Simulation summary

[rev-vdW-DF2] β-silicon carbide: lattice constant a = 4.373 Å; vs measured: a = 4.36 Å (3C, 298 K)
[vdW-DF-cx] cubic GaZrPd2 in Fm-3m, cubic: lattice constant a = 6.383 Å; vs measured: a = 6.375 Å (polycrystal, powder XRD)
[HSE06+D3] monoclinic LiNb3O8 (lithium triniobate) in P2_1/c, monoclinic: lattice constant a = 7.394 Å, lattice constant b = 4.969 Å, lattice constant c = 15.148 Å, cell angle β = 107.52 degrees; vs measured: a = 7.456 Å (powder X-ray diffraction, on the paper's own axes)
[revTPSS] monoclinic FeTe2O5Br in P2_1/c, monoclinic: lattice constant a = 13.489 Å, lattice constant b = 6.630 Å, lattice constant c = 14.258 Å, cell angle β = 108.03 degrees
[PBE+D3] AgBiP2Se6 in R-3: lattice constant a = 6.637 Å, lattice constant c = 38.954 Å; vs measured: a = 6.652, c = 39.615 Å (293 K, diffraction)
[vdW-DF2] cubic ThS (thorium monosulfide) in Fm-3m, cubic: lattice constant a = 5.885 Å; vs measured: a = 5.682 Å (face-centred cubic)
[HSE06 hybrid DFT] hexagonal Sn5Ba in P6/mmm, hexagonal: lattice constant a = 5.344 Å, lattice constant c = 7.240 Å; vs measured: a = 5.368, c = 7.097 Å (hexagonal, AlB2-derived variant, 300 K, powder x-ray diffraction with Si internal standard)
[BLYP] tetragonal Cu2SrO2 in I4_1/amd, tetragonal: lattice constant a = 5.695 Å, lattice constant c = 9.830 Å; vs measured: a = 5.48 Å (single crystal, X-ray diffraction)
[vdW-DF-cx] orthorhombic Cd3Cs2Te4 in Ibam, orthorhombic: lattice constant a = 6.685 Å, lattice constant b = 13.116 Å, lattice constant c = 15.319 Å; vs measured: a = 6.667, b = 13.01, c = 15.39 Å (diffraction, on the paper's own axes)
[r²SCAN+rVV10] cubic TaYbBa2O6 in Fm-3m, cubic: lattice constant a = 8.372 Å; vs measured: a = 8.39 Å (diffraction)
[r²SCAN+D3] pyrope garnet Al2Mg3Si3O12: lattice constant a = 11.409 Å; vs measured: a = 11.459 Å (298 K, X-ray powder diffraction at 25 °C)
[optB88-vdW] zinc-blende InP in F-43m: lattice constant a = 5.950 Å; vs measured: a = 5.87 Å (cubic, single crystal)
[DFT (PBE)] rock-salt lanthanum phosphide: lattice constant a = 6.053 Å; vs measured: a = 6.035 Å (B1)
[vdW-DF-cx] cubic Fe2Ca3Si3O12 in Ia-3d, cubic: lattice constant a = 12.067 Å; vs measured: a = 12.04 Å (garnet)
[r2SCAN meta-GGA] hexagonal Co3YB2 in P6/mmm, hexagonal: lattice constant a = 5.032 Å, lattice constant c = 2.942 Å; vs measured: a = 5.033, c = 3.037 Å (polycrystal, powder XRD)
[HSE06 hybrid DFT] B31 rhodium germanide: lattice constant a = 5.665 Å, lattice constant b = 3.239 Å, lattice constant c = 6.462 Å; vs measured: a = 5.704, b = 3.215, c = 6.504 Å (orthorhombic MnP-type, Pnma setting, single crystal X-ray diffraction, on the paper's own axes)